Simulation summary

SiSn [P6₃mc, #186], (11-20)-oriented surface, 6.3 Å film, hydrogen-capped; MS2; valence band maximum below the vacuum level 5.32 eV
Ga₃ScAl₂N₆ [P31m, #157], (10-10)-oriented surface, 9.7 Å film; GGA-PBEsol; valence band maximum below the vacuum level 5.99 eV
tetragonal zircon BiVO4 [I41/amd], (110) surface, 5.2 Å film; vdW-DF; valence band maximum below the vacuum level 7.64 eV
orthorhombic GeS, free-standing 2D crystal, 3 layers; DFT-LDA; valence band maximum below the vacuum level 5.11 eV [measured: GeS (orthorhombic (GeS-type, Pnma)): ionisation energy 5.7 eV (photoemission)]
ZrTiO₄ [I-4m2, #119], (100)-oriented surface, 7.8 Å film; GGA-PBEsol; valence band maximum below the vacuum level 6.83 eV
WMoO₄Br₄ [Pm, #6], free-standing 2D crystal, 1 layer; optB88-vdW; valence band maximum below the vacuum level 6.93 eV
sinoite (Si₂N₂O), (010)-oriented surface, 11.0 Å film; HSE; valence band maximum below the vacuum level 7.52 eV
Bi₂BrICl₄, free-standing 2D crystal; MS2 (remark: doubtful); valence band maximum below the vacuum level 7.46 eV
Mg₂SnS₃ [Immm, #71], (010)-oriented surface, 8.2 Å film; GGA-PBEsol; valence band maximum below the vacuum level 4.41 eV
MgBrI [P3m1, #156], free-standing 2D crystal, 3 layers; r²SCAN (remark: doubtful); valence band maximum below the vacuum level 6.49 eV
Ga₂TeSe [P3m1, #156], free-standing 2D crystal, 2 layers; PBEsol+D3(BJ) (remark: doubtful); valence band maximum below the vacuum level 4.82 eV
Sc₂Te₃ [R-3m, #166], free-standing 2D crystal, 3 layers; LAK; valence band maximum below the vacuum level 5.41 eV
anatase HfO₂ [I4₁/amd, #141], (001)-oriented surface, 13.2 Å film; PW91; valence band maximum below the vacuum level 5.94 eV
Ga₂PSb, (11-20) surface slab, about 8 Å thick; DFT-LDA; valence band maximum below the vacuum level 5.18 eV
TlAlPAs [P3m1, #156], (11-20)-oriented surface, 12.3 Å film; GGA-PBEsol; valence band maximum below the vacuum level 4.84 eV
B1 LiH, (001)-oriented surface, 4.0 Å film; RPBE; valence band maximum below the vacuum level 4.09 eV
Ta2O5 [Cmmm], (110) surface, 7.3 Å film; PBE0@PBE; valence band maximum below the vacuum level 8.22 eV
CdCl2-type CoCl₂, free-standing 2D crystal, 2 layers; HSE; valence band maximum below the vacuum level 8.25 eV
diamond-cubic Ge [Fd-3m], (111) surface, 16.6 Å film, hydrogen-capped; GGA-PBEsol; valence band maximum below the vacuum level 4.39 eV
SC16 GaAs, (001)-oriented surface, 3.5 Å film; GGA-PBE; valence band maximum below the vacuum level 5.49 eV [measured: GaAs (F-43m): ionisation energy 5.25 eV ((001) face, c(4x4) reconstruction, work function plus Fermi level position 0.4 eV)]
Ga₂PAs [P3m1, #156], (11-20)-oriented surface, 5.9 Å film; PBE+D3(BJ); valence band maximum below the vacuum level 5.44 eV
Sb₂O₃ [Pccn, #56], (001)-oriented surface, 10.8 Å film; PBEsol+D3(BJ); valence band maximum below the vacuum level 5.19 eV
AlBP₂ [P3m1, #156], (11-20)-oriented surface, 7.0 Å film; HSE06@PBE; valence band maximum below the vacuum level 5.65 eV
PbSiGe₂ [R3m, #160], (11-20)-oriented surface, 4.2 Å film; GGA-PBEsol; valence band maximum below the vacuum level 4.73 eV